Calculated properties

[DFT (r2SCAN)] Al2Mn2V3 (space group R-3m, #166), (10-11) slab, 7.0 Å slab (remark: doubtful): net magnetization = 0.61 Bohr magnetons per atom
[mBEEF] Ag3Rb2FrAs2 (space group R-3m, #166), silicon substitutional on arsenic, 1 out of 8: calculated largest eigenvalue gap in the neighborhood of the Fermi level = 1.197 eV, calculated occupied-unoccupied gap = 0.000 eV
[hybrid DFT (HSE06)] TlAg2NaSe2 (space group P-3m1, #164), (11-20) slab, 4.5 Å slab: γ_surf = 0.30 J m⁻²
[PBEsol+DMFT] Ti2CrTa3C6 (space group C2/m), neutral Cr-on-Ta antisite (site 1 of 2), 24-atom cell: maximum long-time d-shell magnetic moment in the paramagnetic phase = 1.588 μB, max. instantaneous d moment = 2.365 μB
[DFT (LDA)] GaPdY2 (space group Fm-3m, #225): formation energy per atom = -0.73 eV/atom
[DFT-PBEsol] TeSeO4 (space group Ima2, #46): volume per atom = 15.3 Å3/atom; vs measured: TeSeO4 (P1): volume 15.14 Å³/atom (diffraction)
[r2SCAN+SOC] SrRhAs (space group P63/mmc), (11-20) surface, 4.2 Å film: electronic density of states near the Fermi level (within about 0.2 eV) = 0.634 states/eV per atom
[HISS] PtNi2F8, thin (001)-oriented layer, approximately 8 Å thick, indexed in the unit cell of the ordered structure (remark: not the ground state): conduction band minimum below the vacuum level = 5.02 eV
[DFT (r2SCAN)] AlGa4Co5 (space group P4/mmm, #123), (101) slab, 8.3 Å slab (remark: doubtful: the cell isn't fully relaxed): net magnetization = 0.34 Bohr magnetons per atom
[HISS] In2NiIrMg4 (space group P-6m2, #187): electronic density of states near the Fermi level (within about 0.4 eV) = 0.391 states/eV per atom
[r2SCAN+rVV10] 1T-zirconium(IV) telluride (space group P-3m1, #164), calcium substitutional on zirconium, 1 out of 9 (remark: doubtful): electronic density of states near the Fermi level (within about 0.4 eV) = 0.257 states/eV per atom
[DFT (r2SCAN)] Ga2Co2Y (space group Cmme, #67), zirconium substitutional on yttrium, 1 out of 6: electronic density of states near the Fermi level (within about 0.4 eV) = 0.668 states/eV per atom
[TM] Ag2SbTe2Se (space group Cmc2_1, #36) (remark: doubtful: it includes the strain energy of another functional's geometry): formation energy per atom = 0.07 eV/atom
[DFT (LDA)] BiAuPtBaSb (space group P2_1/m, #11) (remark: doubtful: it includes the strain energy of another functional's geometry): formation energy per atom = -0.70 eV/atom
[DFT (r2SCAN)] germanium (Ge) (space group P-3m1, #164), substitutional palladium atom, 1 out of 36 (remark: doubtful): substitutional energy = 0.55 eV
[DFT (r2SCAN)] ScZrCoZn (space group F-43m): formation energy per atom = -0.25 eV/atom
[DFT-PBEsol] Al2CuAg (space group P3m1, #156), gallium substitutional on aluminum (next to 3 Ag and 9 Al), 1 out of 18: electronic density of states near the Fermi level (within about 0.4 eV) = 0.299 states/eV per atom
[hybrid DFT (HSE06)] InAgGeO4 (space group I-4, #82), (100) slab, 5.4 Å slab: E_vac − E_VBM = 7.71 eV
[optPBE-vdW] Zn4CuSc5 (space group P4/mmm, #123), (101) slab, 9.6 Å slab: calculated Eg = 0.00 eV
[hybrid DFT (HSE06)] AgBaSF (space group P4/nmm, #129), (100) slab, 16.8 Å slab: γ_surf = 0.60 J m⁻²
[hybrid DFT (HSE06)] TlKCl2 (space group Fm-3m, #225): a-axis length = 7.708 Å, D_calc = 4.559 g cm⁻³, nearest-neighbor distance averaged over all atoms = 3.338 Å, separation of the closest pair of atoms = 3.338 Å
[DFT (r2SCAN)] cotunnite hafnium(IV) oxide (space group Pnma, #62), rhenium substitutional on hafnium, 1 out of 8: total magnetization of the cell = 3 μB
[hybrid DFT (HSE06)] ScY4SiTe5 (space group C2/m, #12): calculated Eg = 0.00 eV
[DFT (r2SCAN)] Ni6PdCo3 (space group P2_1/m, #11): vL (polycrystal) = 5.912 km s⁻¹, S-wave velocity of the polycrystalline material = 3.039 km s⁻¹, θD from the mean sound velocity = 454.8 K
[SevenNet-l3i5 (machine-learned potential)] InSc3Y2N6 (space group P2/m, #10), arsenic substitutional on nitrogen (next to 4 Sc and 2 Y), 1 out of 12: substitutional energy = 2.86 eV
[HSE06+D3] Mo2Se3Te (space group C2/m, #12), atomically thin sheet, 2-layer: energy of cleavage = 0.36 J m⁻²
[SOGGA] Zr4Sb2AsP (space group P-3m1), (11-20) surface, 7.7 Å film: calculated Eg = 0.00 eV
[r2SCAN+D3(BJ)] PtHfSi (space group Pnma, #62), silver substitutional on hafnium, 1 out of 8: substitutional energy = 3.34 eV
[PET-OMat-S (machine-learned potential)] Pt4Co3NiGa4 (space group P-1): formation energy per atom = -0.35 eV/atom
[rev-vdW-DF2] SnHf2S4Se2 (space group Cm, #8), neutral hafnium vacancy (site 2 of 2), 27-atom cell, chemical potentials of the pure elements: formation energy E_f = 6.27 eV
[HISS] Rh6HfGe3P (space group P-6m2, #187), neutral hydrogen interstitial defect, periodic cell with 33 atoms: electronic density of states near the Fermi level (within about 0.4 eV) = 0.297 states/eV per atom
[rev-vdW-DF2] PtSnZrSeS5 (space group Cm, #8): volume per atom = 21.8 Å3/atom